{"compound": "Cd4S2SeTe", "space_group": "Pm, no. 6", "method": "HSE06@PBE", "calculated energy band gap [eV]": 0.89}
{"compound": "Ag4In", "space_group": "P-6m2, no. 187", "method": "GGA-PBEsol", "near-Fermi-level density of states (DOS, window half-width ≈ 0.4 eV) [states/eV per atom]": 0.256}
{"compound": "Al6NbW", "space_group": "P4/mmm, no. 123", "system": "neutral Nb monovacancy (VNb), 32-atom simulation cell, with respect to the elemental phases", "method": "r²SCAN", "formation enthalpy [eV]": 2.48}
{"compound": "CoAg", "space_group": "P4/mmm", "method": "WC", "magnetization M [μB/atom]": 0.89}
{"compound": "WS2", "system": "V substituting for W in a sheet, 8.33% V", "method": "GGA-PBEsol", "remark": "doubtful: the moment doesn't fit the electron count, so bands are partly filled on this k-mesh", "M_tot per cell [μ_B]": 0.537, "largest local spin magnetic moment μ_spin [μ_B]": 0.137}
{"compound": "As2Ba2Mn3O2", "space_group": "I-4m2, no. 119", "method": "GGA-PBE", "remark": "doubtful: the average over energy may be far from the value at the Fermi level itself, and can even change the other way", "spin polarization near the Fermi level [%]": -23.35}
{"compound": "WC (tungsten monocarbide)", "space_group": "Immm, no. 71", "system": "Cl dopant on a C site (ClC), doped at 1 in 16, biaxially strained by -1.5% in the (110) plane", "method": "r²SCAN", "substitution energy [eV]": 2.84}
{"compound": "PtSeTe", "space_group": "P3m1, no. 156", "method": "GGA-PBEsol", "a [Å]": 3.913, "lattice parameter c [Å]": 4.953}
{"compound": "RhGe", "space_group": "Pnma", "system": "(001) surface, 9.7 Å film", "method": "DFT-LDA", "remark": "doubtful: it includes the strain energy of another functional's geometry", "surface energy γ [J m⁻²]": 1.93}
{"compound": "chalcopyrite CGSe", "space_group": "I-42d, no. 122", "system": "(110) face, 6.0 Å thick film", "method": "PET-OMat-S (machine-learned potential)", "surface energy γ [J m⁻²]": 0.30}
{"compound": "HfZrSe4", "space_group": "C2/m", "system": "sheet, 2 layers", "method": "r²SCAN+rVV10", "CBM depth below vacuum [eV]": 5.20}
{"compound": "willemite-II trisilicon tetranitride", "space_group": "I-43d, no. 220", "system": "C dopant on a N site (CN), x_C = 12.5%", "method": "GGA-PBE", "a [Å]": 6.559, "average of the 3 shortest interatomic distances from the doping site [Å]": 1.830, "change in average atomic volume [%]": 2.252}
{"compound": "Cl6Cs2Ta", "space_group": "Fm-3m, no. 225", "system": "Nb dopant on a Ta site (NbTa), 1/4 substitution", "method": "r²SCAN", "remark": "doubtful: the average over energy may be far from the value at the Fermi level itself, and can even change the other way", "near-Fermi-level density of states (DOS, window half-width ≈ 0.4 eV) [states/eV per atom]": 0.556}
{"compound": "CSi2", "space_group": "Cm, no. 8", "method": "PET-OMAD-S (machine-learned potential)", "atomic volume [Å³ per atom]": 13.3}
{"compound": "Hf3ZrSe8", "space_group": "P2/m", "system": "neutral Se vacancy (site 4 of 4), 24-atom cell", "method": "PBE+D3(BJ)", "remark": "doubtful: the moment doesn't fit the electron count, so bands are partly filled on this k-mesh", "M_tot per cell [μ_B]": 1.395, "largest local spin magnetic moment μ_spin [μ_B]": 0.212}
{"compound": "MoN", "space_group": "P3m1", "system": "P substituting for N, 1 in 18", "method": "GGA-PBE", "near-Fermi-level density of states (DOS, window half-width ≈ 0.4 eV) [states/eV per atom]": 0.545}
{"compound": "CSi3", "space_group": "Pmn2_1, no. 31", "system": "(100) face, 10.0 Å thick film", "method": "GGA-PBEsol", "CBM depth below vacuum [eV]": 4.42}
{"compound": "MgO4Zn3", "space_group": "P3m1, no. 156", "system": "neutral Li interstitial defect (Li_i), periodic cell with 32 atoms", "method": "GGA-PBE", "largest displacement of a host atom [Å]": 0.137}
{"compound": "Sc2Al", "space_group": "P63/mmc", "system": "(10-10) surface, 12.7 Å film", "method": "GGA-PBE", "surface energy γ [J m⁻²]": 1.42}
{"compound": "BrCs2I5Sn", "space_group": "I4mm, no. 107", "system": "neutral Sn monovacancy (VSn), periodic cell with 36 atoms", "measured": "BrCs2I5Sn (alloy, Fm-3m): optical gap = 1.38 eV (film, UV-vis-NIR absorption edge)", "method": "DFT-LDA", "calculated widest band gap in the vicinity of the Fermi level [eV]": 0.583, "calculated occupied-unoccupied gap [eV]": 0.583}
{"compound": "BaO6PbSn2", "space_group": "Amm2, no. 38", "system": "neutral Sn monovacancy (VSn), periodic cell with 30 atoms", "method": "rSCAN", "calculated widest band gap in the vicinity of the Fermi level [eV]": 1.522, "calculated occupied-unoccupied gap [eV]": 0.364}
{"compound": "AsGaInP", "space_group": "I2_12_12_1, no. 24", "system": "neutral As monovacancy (VAs), periodic cell with 32 atoms", "method": "GGA-PBEsol", "calculated widest band gap in the vicinity of the Fermi level [eV]": 0.310, "calculated occupied-unoccupied gap [eV]": 0.000}
{"compound": "PbF2", "space_group": "Fm-3m", "system": "Ba substituting for Pb, 1 in 8", "measured": "undoped PbF2 (Fm-3m): band gap = 5.84 eV (298 K, reflectance)", "method": "PBE0@PBE", "calculated widest band gap in the vicinity of the Fermi level [eV]": 6.668, "calculated occupied-unoccupied gap [eV]": 6.668}
{"compound": "rock-salt scandium(III) nitride", "space_group": "Fm-3m, no. 225", "system": "(001) face, 13.5 Å thick film", "method": "GGA-PBE", "valence band maximum below the vacuum level [eV]": 3.57}